Simulation summary

formula & space group & system & lab value & functional & theoretical minimum vertical band gap [eV] \\
\hline
TiO2 & Pnma & - & TiO2 (anatase, I41/amd): smallest direct gap = 3.98 eV (experiment quoted from earlier work) & HSE06 & 4.069 \\
Mg$_2$SiO$_4$ & Cmc2$_1$ & +2.4% biaxial strain in the (001) plane, other dimensions held & unstrained Mg2SiO4 (forsterite, Pnma): band gap = 8.7 eV (300 K, normal-incidence specular reflectance) & HSE12 & 6.787 \\
CsPdCl$_3$ & C2/m & on the lattice of CsPdBr3 & - & DD-r2SCANH & 5.601 \\
NaAuI2 & P63/mmc & - & - & HSE06 & 3.628 \\
CsSrBiBr$_6$ & P312 & +1.6% biaxial strain in the (11-20) plane & - & HSE06 & 4.527 \\
K2ScO6Cl & Fm-3m & - & - & HSE06 & 2.514 \\
Sr$_4$Sb$_2$O & I4mm & +2% uniaxial strain along [001], other dimensions held & - & TASK & 2.162 \\
KNaPH & P3m1 & - & - & r2SCAN+D3(BJ)-ATM & 1.987 \\